DFT results

Formula, Symmetry, Case, Method, Remark, Maximum zone-center phonon frequency (no LO-TO splitting) [cm⁻¹], measured
lonsdaleite Si, -, "+4.5% (0001) biaxial strain, out-of-plane dimension fixed", LDA, without LO-TO splitting, 485, "unstrained Si (4-layer polytype, P63/mmc): highest zone-centre phonon 516 cm⁻¹ (powder, Raman at room temperature)"
double perovskite Ba₂YNbO₆, -, "ε_[111] = +1.5%, uniaxial", GGA-PBE, without LO-TO splitting, 768, "unstrained Ba2YNbO6 (Fm-3m): highest zone-centre phonon 806 cm⁻¹ (powder, Raman)"
ZrAgTeSe, #160, -, PET-OMAD-S (machine-learned potential), without LO-TO splitting, 232, -
HfNb₃C₄, #59, -, MACE-MPA-0 (machine-learned potential), without LO-TO splitting, 638, -
Ca₂ZrHfO₆, #123, -, GGA-PBE, without LO-TO splitting, 800, -
CsCl-type CsAu, -, "ε_[001] = -1.2%, uniaxial", PBE+D4, without LO-TO splitting, 58, -
NaLiSiH₆, #216, -, r²SCAN, without LO-TO splitting, 1987, -
B2 MgAg, #221, "(111) biaxial strain, ε = -0.75%", EAM (force field), without LO-TO splitting, 246, -
SbAl₂PAs₂, #8, -, PET-MAD-S 1.6 (machine-learned potential), without LO-TO splitting, 420, -
Bi₃Sb, #160, -, GGA-PBEsol, without LO-TO splitting, 129, -
Ga₂AlAs₃, #156, "ε_[112̄0] = +1%, uniaxial", GGA-PBEsol, without LO-TO splitting, 362, -
WSTe, #164, -, LDA, without LO-TO splitting, 405, -
In3Ga2N4As, R3m, -, MACE-MPA-0 (machine-learned potential), without LO-TO splitting, 566, -
matlockite-type BaFCl, #129, -, GGA-PBEsol, without LO-TO splitting, 283, -
ordered Ge₀.₂₅Si₀.₇₅, #10, "ε_[100] = +0.5%, uniaxial", GGA-PBE, without LO-TO splitting, 485, "Ge0.25Si0.75 (diamond-type random alloy, Fd-3m): highest zone-centre phonon 502 cm⁻¹ (film, 300 K, Raman scattering)"
theta-TaN, #187, "(0001) biaxial strain, ε = -0.5%", GGA-PBE, without LO-TO splitting, 537, -
VWCP, #160, -, PET-OMAD-S (machine-learned potential), without LO-TO splitting, 712, -
CaMgAsI, #25, -, PET-MAD-S 1.6 (machine-learned potential), without LO-TO splitting, 335, -
InGa3TeSe3, P3m1, -, MACE-MPA-0+D3(BJ) (machine-learned potential), without LO-TO splitting, 271, -
rock salt CsF, #225, "(001) biaxial strain, ε = +1.5%", GGA-PBEsol, without LO-TO splitting, 130, "CsF (Fm-3m): highest zone-centre phonon 127 cm⁻¹ (film, far-infrared transmission)"
BeSnP2, I-42d, -, GGA-PBEsol, without LO-TO splitting, 593, -
ordered AlSb₀.₂₅P₀.₇₅, #215, "ε_[001] = +2%, uniaxial", GFN1-xTB (tight binding), without LO-TO splitting, 379, -
ordered W₀.₅Mo₀.₅Se₂, #187, -, optB88-vdW, without LO-TO splitting, 334, -
Sr₂HfPbO₆, #225, -, SevenNet-0 (machine-learned potential), without LO-TO splitting, 788, -
C, -, "sheet, uniaxial strain of -1.5% parallel to the shortest primitive vector", LCBOP (force field), without LO-TO splitting, 1590, -
PdMnSi, #189, -, PET-OMat-S (machine-learned potential), without LO-TO splitting, 440, -
ordered Ga₀.₅In₀.₅N, #166, -, GGA-PBE, without LO-TO splitting, 539, -
B₅AlN₆, #157, -, GGA-PBE, without LO-TO splitting, 1041, -
Ba₃HfSn₂O₉, #65, -, MACE-MPA-0 (machine-learned potential), without LO-TO splitting, 690, -
BN, #216, "ε_[110] = +2.4%, uniaxial", GGA-PBE, without LO-TO splitting, 1033, "unstrained BN (zinc blende (cubic), F-43m): highest zone-centre phonon 1056 cm⁻¹ (Raman scattering)"
YGa₂AlN₄, #6, -, PET-OMat-S (machine-learned potential), without LO-TO splitting, 760, -
KLaNb₂O₆, #123, -, MACE-MPA-0 (machine-learned potential), without LO-TO splitting, 559, -